{"compound": "Sr4Zn3Ga", "space_group": "Pmm2", "method": "PET-MAD-S 1.6 (machine-learned potential)", "atomic volume [Å^3/atom]": 31}
{"compound": "Ag2HfSe3", "space_group": "C2/m", "method": "DFT-HSE06", "atomic volume [Å^3/atom]": 24}
{"compound": "Sr5N2SeS", "space_group": "Cm", "method": "DFT-PBEsol", "atomic volume [Å^3/atom]": 25}
{"compound": "Zr6GeP2", "space_group": "P-62m", "method": "SevenNet-0 (machine-learned potential)", "atomic volume [Å^3/atom]": 19}
{"compound": "Ag", "system": "+1.5% (111) biaxial strain", "method": "EAM (force field)", "atomic volume [Å^3/atom]": 17, "lab value": "unstrained Ag (Fm-3m): volume = 17.06 Å³/atom (diffraction)"}
{"compound": "CsHTe", "space_group": "P2_1/m", "system": "at 0.5 GPa", "method": "DFT-PBEsol", "atomic volume [Å^3/atom]": 33}
{"compound": "Na2AlFeO4", "space_group": "P2/m", "method": "DFT-PBEsol", "atomic volume [Å^3/atom]": 10}
{"compound": "HfWO5", "space_group": "C2/m", "system": "Cm configuration, 71% heteroatomic pairs", "method": "DFT-PBEsol", "atomic volume [Å^3/atom]": 14}
{"compound": "Ba6SnO8", "space_group": "Fm-3m", "method": "rigid-ion Morse (force field)", "atomic volume [Å^3/atom]": 21}
{"compound": "In4AlP4Sb", "space_group": "Imm2", "system": "at 1 GPa", "method": "CHGNet 0.3.0 (machine-learned potential)", "atomic volume [Å^3/atom]": 26}
{"compound": "URuSb2", "space_group": "P4/nmm", "method": "DFT (LDA)", "atomic volume [Å^3/atom]": 21}
{"compound": "AuGaTe2", "space_group": "I-42d", "method": "PET-OMAD-S+D3(BJ) (machine-learned potential)", "atomic volume [Å^3/atom]": 29}